CdS3Sn2 in Cmmm, #65, Amm2 configuration by rVV10 (remark: doubtful: it includes the strain energy of another functional's geometry) → energy relative to the I4/mmm order 7.209 meV/atom
Pb5SeTe5Zn in P3m1, #156 by DFT (PBEsol) → formation energy -0.33 eV/atom
Al4As8Ga3In in C2, #5, at p = 4.5 GPa by hybrid DFT (HSE06) → lattice constant a 11.24 Å, lattice constant b 11.26 Å, lattice constant c 7.955 Å, density 4.803 g/cm³, mean distance to the nearest neighbour 2.423 Å, shortest distance from Ga to its first shell of neighbours 2.411 Å
AgAu5HgPd2 in P-1, #2, P-1 configuration, 0% heteroatomic pairs by PET-MAD-S 1.6 (machine-learned potential) → volume 17.5 Å³/atom
Al2Mg2O5 in P63/mmc, #194 by MACE-MPA-0 (machine-learned potential) → volume 10.5 Å³/atom
Nb3Si2 in P4/mbm, #127 by N12 → density of states within about 0.2 eV of the Fermi level 0.701 states/eV per atom
Ag2GaMn in P4/mmm, #123 by DFT (PBEsol) → volume 15.4 Å³/atom
GeHfO3 in Pm-3m, at 9 GPa by DFT (r2SCAN) (remark: doubtful) → hole mass (harmonic mean over directions) 1.613 m_e
Ba2Nb5O9 in P4/mmm, #123, (001) in-plane biaxial strain of +3% by DFT (r2SCAN) → volume 13.9 Å³/atom [experimental value: unstrained Ba2Nb5O9 (P4/mmm): volume = 13.29 Å³/atom (diffraction)]
fcc argon, at p = 2 GPa by DD-r2SCANH → calculated band gap 14.14 eV [experimental value: Ar (solid, Fm-3m) at ambient pressure: band gap = 14.3 eV (solid, not at room temperature)]
S2Sc2Te in I4/mmm, #139 by SevenNet-l3i5 (machine-learned potential) → volume 23.1 Å³/atom
CaO6Cl2 in C2/c by TM → volume 13.6 Å³/atom
Cd2S2SeSn in I4mm, #107 by hybrid DFT (HSE06) → density of states within about 0.2 eV of the Fermi level 0.080 states/eV per atom
Ge6Se5Te in C2/m, #12, at p = 2 GPa by MS2 → volume 21.7 Å³/atom
As2Cu3La in P-3m1, #164 by DFT (PBEsol) → volume 16.8 Å³/atom
PbS3Sn2 in P-3m1, #164, -1.5% uniaxial deformation along [1-100] by DFT (PBEsol) → volume 24.1 Å³/atom